Calculated properties

Q: What does r²SCAN give for Sr2Mg2SiGe [Pmc21] (remark: doubtful: the gap is so narrow that the bands may be inverted)?
A: The hole conductivity effective mass (directional harmonic mean) is 0.246 m_e.

Task: estimate the mBJ result for Ag2CdSiS2Se2 [C2] (+1.6% biaxial strain in the (001) plane).
Answer: hole conductivity effective mass (directional harmonic mean) 1.329 m_e

Task: estimate the r²SCAN+D3(BJ) result for ordered Ta0.25Nb0.75B [Pm-3m].
Answer: V/N 12.0 A^3/atom

Q: What does r²SCAN give for CuZn2Ge [P63/mmc] (on the lattice of IrZn2Ge)?
A: The density of states within about 0.2 eV of the Fermi energy is 0.307 states/eV per atom.

Q: What does rVV10 give for C10H9BrClNO2 [P21] (remark: doubtful)?
A: The hole conductivity effective mass (directional harmonic mean) is 3.584 m_e.

Task: estimate the GGA-PBEsol result for Zn3Se2Te [I-4m2] (+3% axial strain along [100] at fixed cross-section).
Answer: threshold energy for strong absorption (10 per micrometer) 2.409 eV, power reflection coefficient at 589 nm 28.54 %, refractive index at 589 nm 3.267, extinction coefficient k at 589 nm 0.283, refractive index at 193 nm 1.801 and extinction coefficient k at 193 nm 2.215

Task: estimate the GGA-PBEsol result for Ga5N3Sb2 [R3m].
Answer: V/N 16.4 A^3/atom

Q: What does MACE-MPA-0 (machine-learned potential) give for MoPF6 [R-3] (remark: doubtful: it relaxed to a cell whose proportions differ from the given one's by over 8%)?
A: The Hill-averaged shear modulus GH is 24.98 GPa, the Young's modulus (Voigt–Reuss–Hill average) is 61.21 GPa, the elastic stiffness constant C11 is 78.74 GPa, the elastic stiffness constant C12 is 8.17 GPa, the elastic stiffness constant C13 is 25.49 GPa and the elastic stiffness constant C33 is 58.49 GPa.

Task: estimate the GGA-PBEsol result for Ti3V3MoMn [R-3].
Answer: density of states within about 0.4 eV of the Fermi energy 1.166 states/eV per atom, Hill-averaged shear modulus GH 19.49 GPa, Young's modulus (Voigt–Reuss–Hill average) 56.31 GPa, elastic stiffness constant C11 198.7 GPa, elastic stiffness constant C12 190.8 GPa and elastic stiffness constant C13 134.7 GPa

Task: estimate the HSE result for Ti5Co2 [C2/c] (remark: doubtful: the average over energy may be far from the value at the Fermi level itself, and can even change the other way).
Answer: density of states within about 0.4 eV of the Fermi energy 0.392 states/eV per atom

Task: estimate the HSE result for Al4CO4 [Cmc21] (-0.5% uniaxial strain along [100]).
Answer: calculated direct band gap 5.354 eV, median optical excitation energy 10.91 eV, strain energy 0.237 meV per atom and σ (uniaxial, tension positive) -1.161 GPa

Q: What does GGA-PBEsol give for Mg2ZrSiO6 [R3]?
A: The hole conductivity effective mass (directional harmonic mean) is 2.860 m_e, the Hill-averaged shear modulus GH is 111.9 GPa, the Young's modulus (Voigt–Reuss–Hill average) is 283.3 GPa, the elastic stiffness constant C11 is 363.0 GPa and the elastic stiffness constant C12 is 135.6 GPa.

Task: estimate the GGA-PBEsol result for ZrNbSiGe [Pmmm].
Answer: V/N 17.0 A^3/atom

Task: estimate the PET-MAD-S 1.6 (machine-learned potential) result for SnGe5S2Se4 [C2/m].
Answer: V/N 23.4 A^3/atom

Task: estimate the HSE result for Ga4C3 [R-3m].
Answer: calculated band gap Eg 1.10 eV

Q: What does HSE give for 3R-copper aluminum oxide?
A: The V/N is 10.0 A^3/atom.
Experimentally, it has a volume of 10.04 Å³/atom (diffraction).

Task: estimate the r²SCAN result for ScInBr6 [Fm-3m].
Answer: V/N 37.7 A^3/atom

Q: What does GGA-PBEsol give for CaTl2Po4 [I4/mmm]?
A: The density of states within about 0.2 eV of the Fermi energy is 0.507 states/eV per atom.

Task: estimate the PBEsol+DMFT result for SrFeSb2O6 [R3] (on the lattice of CaFeSb2O6).
Answer: largest lasting magnetic moment of any d shell in the paramagnetic regime 3.843 Bohr magnetons and maximum equal-time d-shell moment 3.868 Bohr magnetons

Task: estimate the HSE result for HgAl4As4Se [R3m].
Answer: calculated direct band gap 1.921 eV

Q: What does optPBE-vdW give for Cu2ScInS4 [P2221] (remark: doubtful)?
A: The hole conductivity effective mass (directional harmonic mean) is 1.822 m_e.

Q: What does GGA-PBEsol give for Pb2CdSnSe2S2 [Pm]?
A: The V/N is 24.9 A^3/atom.

Task: estimate the r²SCAN result for HfAgSi2 [P4/nmm].
Answer: V/N 16.6 A^3/atom

Q: What does HSE give for NaHCl2 [Pnnm] (uniaxially strained by +3% along [010]) (remark: doubtful: two programs disagree under PBEsol)?
A: The length of lattice vector c is 4.176 Å.

Task: estimate the MS0 result for NaGaW2O8 [P-3m1].
Answer: ΔEf -2.11 eV/atom

Task: estimate the PET-OMAD-S (machine-learned potential) result for Sc4InY2Sb7 [R-3m] (at p = 4.5 GPa).
Answer: V/N 24.6 A^3/atom

Q: What does PET-OMat-S (machine-learned potential) give for Mo2WGe2 [P4/mbm] (constrained to the Ti2WGe2 lattice)?
A: The elastic stiffness constant C44 is 88.01 GPa, the ν_VRH is 0.378, the longitudinal sound velocity vl (polycrystalline) is 4.696 km s⁻¹, the transverse elastic wave velocity in the polycrystal is 2.081 km s⁻¹ and the Debye characteristic temperature from elastic data is 279.1 K.

Task: estimate the SevenNet-l3i5 (machine-learned potential) result for A15 Cr3Rh [Pm-3n] (-1% biaxial strain in the (001) plane).
Answer: V/N 12.3 A^3/atom

Task: estimate the vdW-DF-C09 result for BaSb3 [P21/c].
Answer: V/N 34.5 A^3/atom

Task: estimate the HSE result for double perovskite Sr2AlTaO6 [Fm-3m].
Answer: calculated band gap Eg 5.21 eV

Task: estimate the LDA result for MnMo7 [P4/mmm].
Answer: density of states within about 0.2 eV of the Fermi energy 0.907 states/eV per atom, spin polarization near the Fermi level 27.26 % and maximum local spin moment 1.382 Bohr magnetons

Task: estimate the optB88-vdW result for ordered Mg0.25Hg0.5Zn0.25Te [Pmm2] (-3% axial strain along [001] at fixed cross-section).
Answer: strain energy 4.809 meV per atom and σ (uniaxial, tension positive) -1.508 GPa